Formula; Space group; System; Method; Result; expt.
monoclinic Cu2IrLi2O6; C2/m; -; r2SCAN+U; "convex hull distance ΔE_hull 45 meV/atom; density 6.27 g/cm^3; ΔEf with SOC -1.210 eV/atom"; -
triclinic C15H15ClN2O3; P-1; -; r2SCAN with spin–orbit coupling; "SOC-induced valence-band spin splitting 0.00 meV; α (VB spin splitting) 0.00 eV Å; magnitude of the conduction-band spin splitting 0.00 meV; spin-splitting parameter α of the conduction band 0.00 eV Å"; -
tetragonal CaFSe2Y; P4/nmm; -; r²SCAN; "C11 119 GPa; C12 36.2 GPa; C13 40.5 GPa; C33 94.7 GPa; C44 2.4 GPa; C66 47.1 GPa"; -
orthorhombic BaO10Pr2Ti3; Cmcm; -; r²SCAN; "electron DOS mass mde 1.2 mₑ; electron effective density of states (Nc) at room temperature 3.5e+19 cm^-3; ΔE to next CB 0.38 eV; mh* 1.9 mₑ; density-of-states mass md* for holes 3.3 mₑ; 300 K effective density of valence-band states NV 1.5e+20 cm^-3"; -
orthorhombic AgGa2Sr3; Cmmm; -; r²SCAN; "small-sphere absorption in water over the 400–700 nm range 33 μm²/μm³; small-sphere absorption in water over the 700–1350 nm range 6.0 μm²/μm³"; -
La3Ru2Au; P4/mmm; 99Ru Mössbauer spectrum; r²SCAN; "δ(Ru) relative to metallic Ru -0.02 mm/s; electric quadrupole interaction parameter eQV_zz for ruthenium 0.16 mm/s; zz component of the Ru electric-field-gradient tensor in its principal axis system 2.07 ×10²¹ V/m²; Ru-site field-gradient asymmetry parameter 0.00"; -
monoclinic Au2CuRbS2; C2/m; -; r2SCAN+rVV10; "NN Cu–S separation 2.16 angstrom; NN Au–S separation 2.34 angstrom; NN Rb–S separation 3.37 angstrom"; -
hexagonal AsSbTiZr; P-6m2; -; r²SCAN; "zz component of the Zr electric-field-gradient tensor in its principal axis system -1.74 ×10²¹ V/m²; Zr-site field-gradient asymmetry parameter 0.00; magnitude of e²qQ/h at the Zr site 7.39 MHz; max. NQR freq. (Zr) 2.22 MHz; zz component of the Ti electric-field-gradient tensor in its principal axis system -1.49 ×10²¹ V/m²; Ti-site field-gradient asymmetry parameter 0.00"; -
tetragonal Ac2N4Pu; I4/mmm; -; r²SCAN; "average Bader charge of Ac 2.05 e; average Bader charge of Pu 2.13 e; average Bader charge of N -1.56 e"; -
Rb4(O2)3; Fdd2; -; r²SCAN; atomic volume 20 Å³ per atom; Rb4(O2)3 (I-43d): volume 20.03 Å³/atom (diffraction)
orthorhombic Fe5Ga7La; Imm2; -; r²SCAN; "magnetization 0.72 T; DOS spin polarization at EF -41 %"; -
FrLiMgTe2; I-4m2; -; r2SCAN+rVV10; E_form -1.2 eV/atom; -
triclinic Ag14Se9Sn2; P-1; -; r²SCAN; "average Bader volume of Ag 20.3 Å³; average Bader volume of Sn 25.7 Å³; average Bader volume of Se 27.7 Å³"; -
NaSF5; Pnma; -; r²SCAN; "average Bader charge of Na 0.92 e; average Bader charge of S 2.44 e; average Bader charge of F -0.67 e"; -
monoclinic Al2Na2Sb3; P2_1/c; -; HSE; "calculated smallest direct band-gap energy Eg,dir 1.29 eV; calculated band gap with SOC 1.07 eV; calculated minimum direct band gap with spin-orbit coupling 1.21 eV"; -
Y2Au2Zn3; C2/m; -; r²SCAN; "imaginary part of the dielectric constant due to interband transitions at 0.5 eV 97; imaginary part of the dielectric constant due to interband transitions at 0.75 eV 65; imaginary part of the dielectric constant due to interband transitions at 1 eV 44; imaginary part of the dielectric constant due to interband transitions at 1.25 eV 33; imaginary part of the dielectric constant due to interband transitions at 1.5 eV 23; imaginary part of the dielectric constant due to interband transitions at 2 eV 14"; -